First-principles data

r2SCAN meta-GGA run on rhombohedral Mg2AsI in R3m, (11-20)-oriented surface, 11.2 Å thick (remark: doubtful: it includes the strain energy of another functional's geometry) finished: surface energy = 0.37 J/m2
GGA-PBE run on Ag (metallic silver), (111)-oriented surface, 9.6 Å thick finished: work function = 4.42 eV; vs lab value: work function 4.72 eV (fcc, (111) face, photoelectric measurement)
GGA-PBEsol run on orthorhombic NbTi3C4 in Pmmm finished: energy of formation = -0.88 eV/atom
GGA-PBE run on hexagonal LiCu2Sn in P6_3/mmc finished: density of states within about 0.2 eV of the Fermi level = 0.235 states/eV per atom
GGA-PBE run on fluorite-type CoSi2 in Fm-3m, (111) surface, 18.3 Å film (remark: doubtful: it includes the strain energy of another functional's geometry) finished: surface energy = 1.56 J/m2
PET-OMat-S (machine-learned potential) run on monoclinic SnSi5Ge3C3 in Cm finished: bulk modulus = 105 GPa
PBE+D3 run on trigonal KRbAl2Ge2O8 in P3 (remark: doubtful: it includes the strain energy of another functional's geometry) finished: energy of formation = -2.32 eV/atom
GGA-PBEsol run on rhombohedral KTiSe2 in R3m finished: volume = 23.0 Å³/atom
DFT-LDA run on orthorhombic NbMoCo2Si2 in Pmn2_1 finished: volume = 12.4 Å³/atom
GGA-PBE run on trigonal Sc2CSe in P3m1, (11-20)-oriented surface, 7.6 Å thick finished: calculated band gap = 1.21 eV
GGA-PBEsol run on AlN (aluminium nitride), (10-10)-oriented surface, 10.8 Å thick finished: mean distance to the nearest neighbour = 1.846 Å, distance between the film's outermost nuclei = 8.937 Å, shortest distance between two atoms = 1.775 Å
GGA-PBEsol run on rhombohedral ordered In0.8Al0.2P in R3m finished: lattice constant a = 4.098 Å, lattice constant c = 50.22 Å, density = 4.372 g/cm³, mean distance to the nearest neighbour = 2.486 Å, shortest distance between two atoms = 2.359 Å
r2SCAN+rVV10 run on orthorhombic Co3NiSi8 in Fmmm, Fe dopant on a Co site (site 2 of 2), substitution level 1/6 (remark: doubtful: it includes the strain energy of another functional's geometry) finished: substitution energy = 0.90 eV
GGA-PBEsol run on trigonal ordered Al0.5Ga0.5N in P3m1, (11-20)-oriented surface, 9.4 Å thick finished: surface energy = 2.13 J/m2
DFT-LDA run on orthorhombic K2LiAs in Cmcm finished: hole mass (harmonic mean over directions) = 2.213 m_e
GGA-PBEsol run on orthorhombic ordered W0.6Mo0.4 in Fmmm, (010)-oriented surface, 8.9 Å thick finished: work function = 4.88 eV
GGA-PBE run on WC-type NbN in P-6m2, (11-20) surface, 5.9 Å film finished: density of states within about 0.2 eV of the Fermi level = 0.623 states/eV per atom
HSE06@PBE run on monoclinic HfSn2Se6 in C2/m, 2D sheet, number of layers: 1 finished: calculated band gap = 1.00 eV
HSE06@PBE run on MgIn2HfO6 in P-3m1, (11-20) surface, 3.5 Å film finished: ionization energy = 7.33 eV
LDA (VWN)+U run on scacchite (manganese dichloride) in R-3m, 2D sheet, thickness of 2 layers (remark: not the ground state) finished: net moment = 1.67 μB/atom
r2SCAN meta-GGA run on beta-vanadia in P2_1/m, 2D sheet, thickness of 2 layers finished: ionization energy = 9.16 eV
rVV10 run on monoclinic ordered MoS0.25Se1.75 in Cm, neutral vacancy on the Mo sublattice (site 4 of 4), 24-atom simulation cell, with respect to the elemental phases (remark: doubtful: it includes the strain energy of another functional's geometry) finished: defect formation energy = 4.33 eV
GGA-PBEsol run on tetragonal NaAlGe in P4/nmm, (100)-oriented surface, 4.2 Å thick finished: surface energy = 0.65 J/m2
r2SCAN meta-GGA run on orthorhombic HfSiO4 (hafnium(IV) silicate) in Cmmm, Zr dopant on a Hf site, substitution level 1/4 finished: lattice constant a = 6.320 Å, lattice constant b = 6.514 Å, lattice constant c = 2.954 Å, mean distance from the doped site to its 6 nearest neighbours = 2.070 Å, change in volume per atom = 0.574 %
GGA-PBE run on PtSeTe in P-3m1, (11-20) surface, 3.9 Å film finished: surface energy = 0.40 J/m2
GGA-PBEsol run on Ba2Sr2HfNbTi2O12 in P-4m2 (remark: doubtful) finished: density of states within about 0.4 eV of the Fermi level = 0.165 states/eV per atom
PET-OMAD-S (machine-learned potential) run on orthorhombic InGa2As3 in Cmc2_1, (110)-oriented surface, 4.0 Å thick finished: surface energy = 0.48 J/m2
MACE-MPA-0 (machine-learned potential) run on In4P2AsSb in R3m, Al substituting for In (next to 3 P and 1 Sb), 1 in 16 finished: substitution energy = -0.32 eV
GGA-PBEsol run on trigonal Mg3SiGe2N3P3 in P31m finished: density = 3.221 g/cm³, mean distance to the nearest neighbour = 1.976 Å, lattice constant a = 6.120 Å, lattice constant c = 6.059 Å, mean distance from Ge to its nearest neighbour = 1.813 Å, mean distance from Si to its nearest neighbour = 1.683 Å
GGA-PBE run on rhombohedral Mg5Au in R32, (10-10)-oriented surface, 9.3 Å thick finished: mean distance to the nearest neighbour = 2.815 Å, distance between the film's outermost nuclei = 8.813 Å, shortest distance between two atoms = 2.682 Å
PET-OMAD-S (machine-learned potential) run on rhombohedral Pb4SnSe5 in R-3m finished: energy of formation = -0.51 eV/atom
GGA-PBEsol run on orthorhombic In2Te3 (indium sesquitelluride) in Immm, neutral vacancy on the Te sublattice (site 4 of 4), cell size N_atoms = 30 finished: density of states within about 0.4 eV of the Fermi level = 0.441 states/eV per atom